Within TPSS, CaAg3Au2 (space group Imm2) (remark: doubtful: it includes the strain energy of another functional's geometry) is found to have an enthalpy of mixing ΔH_mix from the F4̄3m end members CaAu₅ and CaAg₅ of -43.50 meV/atom.

Within PBEsol, Zn₄SnSb (space group P4/mmm) is found to have a stiffness matrix element C44 of 25.67 GPa, an orientationally averaged unscreened plasma frequency of 5.455 eV, an ωp (basal plane) of 6.349 eV, a c-axis Drude plasma frequency of 2.943 eV, a ρ0λ averaged over transport directions of 16.32 10⁻¹⁶ Ω m² and an ab-plane ρ × λ of 12.34 10⁻¹⁶ Ω m².

Within LDA, TiMoSeTe3 (space group P3m1) is found to have an average volume per atom of 23.0 Å³/atom.

Ra2ZnF6 (space group P-3m1) was studied in r2SCAN, where its electron effective mass equals 0.40 m0.

Ba₂OsH₆ (space group Fm3̄m) was studied in WC, where its theoretical Eg (direct) equals 2.190 eV.

Hf₂TiSiO₈ (space group I4̄m2) (under an applied pressure of 6 GPa) was studied in PBEsol, where its average volume per atom equals 11.1 Å³/atom.

Within rigid-ion Morse (force field), Mg4ZrSnO8 (space group P2/m) is found to have an average volume per atom of 11.4 Å³/atom.

Sn₃HgS₄ (space group Cmmm) was studied in PET-OMat-S (machine-learned potential), where its lowest q = 0 optical phonon frequency ν_opt (minus sign if imaginary) equals -52.46 1/cm.

Within HSE06, GeSi₇C₂ (space group R3m) (biaxially strained by -3% in the (0001) plane) is found to have an average volume per atom of 15.6 Å³/atom.

Within HSE06, HfTiAg (space group P4/nmm) (remark: without LO-TO splitting) is found to have a highest optical phonon frequency at Γ of 292 1/cm.

Within SevenNet-0 (machine-learned potential), VPt₅ (space group Cmmm) (keeping the TiPt₅ lattice) (remark: without LO-TO splitting) is found to have a highest optical phonon frequency at Γ of 157 1/cm.

Within HISS, Y₂CuAl (space group Fm3̄m) (remark: without LO-TO splitting) is found to have a highest optical phonon frequency at Γ of 256 1/cm.

InAl2GaAsP3 (space group Pm) was studied in HSE06, where its theoretical energy gap equals 1.99 eV.

Within LDA, PtTe2 (space group P-3m1) is found to have an electronic density of states near the Fermi level (within about 0.2 eV) of 0.428 states/eV per atom and an average band velocity magnitude at EF of 6.018 10⁵ m/s.

Al₄PAsSb₂ (space group Amm2) was studied in r2SCAN, where its enthalpy of formation equals -0.42 eV/atom.

Within HISS, stannite-type Cu₂HgSnS₄ is found to have a theoretical energy gap of 1.37 eV. In experiments on it, the band gap is 0.83 eV (powder, UV/Vis/NIR diffuse reflectance).

In₂ZrF₆ (space group P3̄m1) (biaxially strained by -3.6% in the (0001) plane) was studied in rVV10, where its average volume per atom equals 17.1 Å³/atom.

Within r2SCAN, In4GaAsBi4 (space group Imm2) is found to have an average volume per atom of 35.1 Å³/atom.

Zr₃Ge₃N₈ (space group R3̄m) was studied in PBEsol, where its lowest q = 0 optical phonon frequency ν_opt (minus sign if imaginary) equals 91.99 1/cm, its relative permittivity εr (electronic contribution, averaged over directions) equals 9.409, its mean κ_lat (T = 300 K) equals 5.692 W/m-K, its κph(300 K) perpendicular to the c axis equals 4.873 W/m-K, its κL along the c axis at 300 K equals 7.331 W/m-K and its average lattice thermal conductivity of the isotopically pure crystal at 300 K equals 5.733 W/m-K.

BaAg₂GeSSe₃ (space group P1) was studied in PBEsol (remark: doubtful: the gap is so narrow that the bands may be crossed or inverted), where its theoretical Eg (direct) equals 0.091 eV.

BaAu₃Ga₂ (space group P6/mmm) (keeping the BaPd₃Ga₂ lattice) was studied in r2SCAN, where its theoretical energy gap equals 0.00 eV.

BaSiS₃ (space group C2/m) was studied in HSE06, where its enthalpy of formation equals -1.47 eV/atom.

HfTiGe₂C₄ (space group P3m1) was studied in PET-MAD-S 1.6+D3(BJ) (machine-learned potential), where its lowest q = 0 optical phonon frequency ν_opt (minus sign if imaginary) equals 55.41 1/cm.

NaBaSF (space group P4/nmm) was studied in optB88-vdW, where its average volume per atom equals 22.6 Å³/atom.